YPbPSe [P4/mmm] (on the lattice of YPbPS) was studied in MACE-MPA-0 (machine-learned potential), where its bulk modulus B equals 79 GPa.
YNi3 [Pm-3m] was studied in GGA-PBEsol, where its bulk modulus B equals 135 GPa.
pyrochlore Lu2Ti2O7 was studied in MACE-MPA-0 (machine-learned potential), where its bulk modulus B equals 197 GPa.
Within PET-OMat-S (machine-learned potential), Mn2HgSi [P4/mmm] is found to have a bulk modulus B of 111 GPa.
Within SevenNet-l3i5 (machine-learned potential), MgSn3O4 [Cm] is found to have a bulk modulus B of 26 GPa.
TiNbCo2Si2 [P21/m] was studied in PET-OMat-S (machine-learned potential), where its bulk modulus B equals 190 GPa.
TaBiV2O10 [P4] was studied in SevenNet-l3i5 (machine-learned potential), where its bulk modulus B equals 29 GPa.
Within SevenNet-0 (machine-learned potential), KMnH3 [Pm-3m] (on the lattice of RbMnH3) is found to have a bulk modulus B of 22 GPa.
When CdI2 (P-3m1) is measured, the bulk modulus is 18.04 GPa (CdI2 type, 298 K, isothermal, Hill average from single-crystal constants, Brillouin scattering). Within rVV10, 2H-CdI2 [P-3m1] is found to have a bulk modulus B of 21 GPa.
NaH2PO3Te [Cm] was studied in GGA-PBEsol, where its bulk modulus B equals 22 GPa.
Cd3Hg3Se2Te4 [P3m1] was studied in Stillinger-Weber (force field), where its bulk modulus B equals 46 GPa.
Experimentally, GaP (F-43m) has a bulk modulus of 88.7 GPa. Within GFN1-xTB (tight binding), hexagonal GaP is found to have a bulk modulus B of 69 GPa.
Within PET-OMat-S (machine-learned potential), TiTaMo [Imma] is found to have a bulk modulus B of 197 GPa.
ZrHfN2 [P4/mmm] was studied in GGA-PBEsol, where its bulk modulus B equals 278 GPa.
Within SevenNet-l3i5 (machine-learned potential), Pb2TiTaO6 [P4/mmm] is found to have a bulk modulus B of 156 GPa.
Within SevenNet-0 (machine-learned potential), ThWB4 [Cmmm] is found to have a bulk modulus B of 190 GPa.
Mg3ZnO4 [Pm-3m] was studied in GGA-PBEsol, where its bulk modulus B equals 165 GPa.
Within SevenNet-0 (machine-learned potential), LaKO2 [P63/mmc] is found to have a bulk modulus B of 87 GPa.
Within PET-OMAD-S (machine-learned potential), Ti2WN3 [I4/mmm] is found to have a bulk modulus B of 302 GPa.
YSc3GaN5 [R3m] was studied in GGA-PBE, where its bulk modulus B equals 187 GPa.
Within SevenNet-0 (machine-learned potential), Zr3TiSe8 [Pmm2] (remark: doubtful: it relaxed to a cell whose proportions differ from the given one's by over 8%) is found to have a bulk modulus B of 17 GPa.
Ca4P2O [I4/mmm] was studied in DFT-LDA, where its bulk modulus B equals 70 GPa.
Within SevenNet-l3i5 (machine-learned potential), Ni9Pt2Pd [P4/mmm] is found to have a bulk modulus B of 197 GPa.
Within MACE-MPA-0 (machine-learned potential), CdBeSSe [P3m1] is found to have a bulk modulus B of 58 GPa.